Task: estimate the r2SCAN result for L10 NiCu.
Answer: root-mean-square band velocity at E_F 4.44 10⁵ m/s, ħω_p,a 6.53 eV, intraband plasma frequency for b-axis polarisation 6.53 eV and ω_p (E ∥ c) 6.17 eV

Task: estimate the r2SCAN with the gap of HSE06, with independent particles result for SrLaFeRuO₆ (Pc, #7).
Answer: imaginary refractive index k of the film at 365 nm 0.57 and refractive index n of the film at 365 nm 2.27

Q: What does r2SCAN+rVV10 give for NaAlO2 (Pna21)?
A: The lattice contribution to the thermal conductivity at room temperature, maximized over direction (Boltzmann equation, r2SCAN functional) is 11.38 W/(m K) and the gain in phonon thermal conductivity at room temperature on removing isotope scattering (r2SCAN with a dispersion correction) is 0.16 %.

Q: What does r2SCAN give for CuAuS₃ (C2/c, #15)?
A: The shear modulus G is 10 GPa and the Young's modulus E is 27 GPa.

Task: estimate the MPB, on r2SCAN with the gap of HSE06 result for Ra₃Y₄O₉ (R32, #155).
Answer: shortest wavelength with anomalous dispersion in a waveguide 641 nm

Task: estimate the r2SCAN result for Tm4BS3 (Cmmm).
Answer: formation enthalpy -1.89 eV atom⁻¹

Q: What does r2SCAN give for Cd2PI (I-42d)?
A: The lattice contribution to the thermal conductivity at room temperature, maximized over direction (Boltzmann equation, r2SCAN functional) is 0.75 W/(m K).

Q: What does r2SCAN, for the best-conducting or the mean polarisation give for Sc₃CoSi₃ (C2/m, #12) (remark: above a zero of ε1 at 0.44 eV that is too damped to count)?
A: The lowest plasmon excitation energy (polarization-averaged or polarized along the best-conducting direction) is 16.83 eV.

Task: estimate the r2SCAN result for Ba₁₂Ir₂Au₅ (C2/m, #12).
Answer: bulk modulus B_0 21 GPa

Q: What does r2SCAN give for Hf₉W₄Fe (P6₃/mmc, #194) (remark: the magnetic order is undecided)?
A: The magnetization M is 0.00 Bohr magnetons per atom.

Q: What does r2SCAN give for Hf5O2N5 (C2/m)?
A: The shear modulus G is 144 GPa and the Young's modulus E is 364 GPa.

Task: estimate the r2SCAN result for a (010)-oriented Lu₅SbTe₅ surface (C2/m, #12).
Answer: E_vac − E_F 3.31 eV

Q: What does Boltzmann equation in r2SCAN+rVV10, with Cd's mass set to 200.6 give for Mg2CdS3 (Cmc21) (temperature: 300, mass of: Cd, mass: 200.6)?
A: The share of κ_lat due to interband phonon tunnelling at room temperature (r2SCAN, Boltzmann equation, mass substitution on one element) is 1.99 %, the r2SCAN BTE 4ph share of heat-carrying phonon scattering at room temperature with mass substitution on one element is 15.5 %, the Λ_50 at room temperature (phonon BTE, r2SCAN, mass of one element changed) is 255.9 nm, the lattice thermal conductivity along the a axis at room temperature from the Boltzmann transport equation in r2SCAN with the atomic mass of one element changed is 6.48 W/(m K), the r2SCAN lattice thermal conductivity κ_lat in the b direction at room temperature from the Boltzmann transport equation with one element's mass altered is 6.81 W/(m K) and the r²SCAN Boltzmann transport lattice thermal conductivity κ_lat along c at room temperature with an artificial mass for one element is 8.11 W/(m K).

Task: estimate the r2SCAN, intrinsic part, bands filled at 300 K result for 3R-Ta₂CS₂.
Answer: r2SCAN spin Hall conductivity with spin polarization parallel to the spin current 76 ħ/e S/cm and σ_SH (r2SCAN) -129 ħ/e S/cm

Q: What does r2SCAN give for Sr₂CaWO₆ (Pmmn, #59)?
A: The magnetization M is 0.00 Bohr magnetons per atom.

Q: What does HSE06 give for dolomite CaMg(CO₃)₂?
A: The theoretical bandgap energy is 7.21 eV.

Task: estimate the r2SCAN result for SrMgCl₄ (I4₁/a, #88).
Answer: lattice contribution to the thermal conductivity at room temperature, maximized over direction (Boltzmann equation, r2SCAN functional) 1.25 W/(m K) and lattice thermal conductivity enhancement on isotopic purification at room temperature (r2SCAN) 0.75 %

Q: What does G₀W₀@r2SCAN give for NdBO₃ (Pnma, #62) (remark: 4f levels left out)?
A: The theoretical minimum direct G0W0 band gap without excitonic effects is 7.61 eV.

When Ta (bcc, Im-3m) is measured, the mean surface energy is 2.8 J/m².
Q: What does r2SCAN give for a (211)-oriented body-centered cubic Ta surface?
A: The specific surface energy is 2.94 J m⁻².

Task: estimate the full matrix elements in PBEsol, on HSE06's bands result for calcite-type InBO₃ (R3̄c, #167) (remark: not converged).
Answer: μ_p (full-matrix-element calculation) 6 cm² V⁻¹ s⁻¹

Task: estimate the r2SCAN, for one domain at 0 K result for Cu₃PSe₂S₂ (Pmn2₁, #31).
Answer: abs(d_33) 1.8 pC/N

Q: What does r2SCAN+rVV10 give for Cd₅Ga₂Se₈ (I4̄m2, #119)?
A: The lattice contribution to the thermal conductivity at room temperature, maximized over direction (Boltzmann equation, r2SCAN functional) is 3.72 W/(m K).

Task: estimate the r2SCAN result for a (011)-oriented Na₃HgF₇ surface (P1, #1).
Answer: specific surface energy 0.13 J m⁻²

Task: estimate the AMSET without the carriers' screening of phonons (r2SCAN's bands fitted to HSE06's, with spin-orbit coupling) result for Cu₂CdGeSe₃S (Cm, #8).
Answer: Fröhlich scattering fraction for holes in the impurity-free crystal at 600 K 95 %, p-type power factor anisotropy at 600 K (AMSET, best-axis peak over worst-axis value at the same doping) 1.2, maximum p-type power factor along the best axis at 600 K from AMSET 29.4 μW/(cm K²), AMSET electrical conductivity at 600 K for a hole concentration of 10¹⁹ cm⁻³ 48 S/cm and hole mobility at p = 10¹⁹ cm⁻³ and 600 K (AMSET) 30 cm² V⁻¹ s⁻¹

Q: What does PBEsol give for Co2Ni4Cu (R-3m)?
A: The mean atomic volume is 10.5 Å³/atom.

Task: estimate the Boltzmann equation in the hybrid HSE06 result for Ca2LaRuO6 (Pc).
Answer: ratio of coherences' conductivity κ_C to total lattice thermal conductivity at room temperature (Boltzmann equation, HSE06) 21.65 % and HSE06 average phonon linewidth-to-frequency ratio at room temperature 3.3 %

Task: estimate the r2SCAN result for Zr₂PtAl₃ (R3̄m, #166).
Answer: formation enthalpy -0.89 eV atom⁻¹

Q: What does r2SCAN give for YPdZn (Pnma)?
A: The middle principal plasma frequency normalised by the highest is 0.81, the flat-surface absorptance averaged over the solar spectrum is 38 %, the daylight transmittance at a film thickness of 10 nm is 33 %, the −ε′/ε″ (633 nm) is 0.49, the reflectance R at λ = 633 nm is 60 % and the variation of reflectance R with polarisation at 633 nm is 8 points.

Task: estimate the r2SCAN+rVV10 result for Ba₃AlAs₃ (Cmce, #64).
Answer: formation enthalpy -1.29 eV atom⁻¹

Q: What does r2SCAN give for the (001) surface of Cu2MgSnTe4 (I-42m) (remark: may be polar)?
A: The specific surface energy is 0.74 J m⁻².

Experiment gives Ca3VN3 (Cmcm) a volume of 16.02 Å³/atom (diffraction).
Task: estimate the r2SCAN, at 300 K with vibrations result for Ca₃VN₃ (Cmcm, #63).
Answer: equilibrium volume at room temperature (r2SCAN + phonons) 16.04 Å³/atom

Task: estimate the r2SCAN+DMFT at 600 K with no U on the anions result for orthorhombic perovskite CaVO₃ (remark: as a metal, which may be false).
Answer: DMFT optical spectral weight below 0.5 eV relative to band theory 69 %, daylight transmittance of a 10 nm film of the metal from dynamical mean-field theory 91 %, solar absorptance α_s of the smooth metallic surface (DMFT) 70 %, DMFT absorption coefficient at 633 nm 4.0 per μm, reflectance at a wavelength of 633 nm from dynamical mean-field theory 7 % and E_g (paramagnetic, DMFT optics) 0.0 eV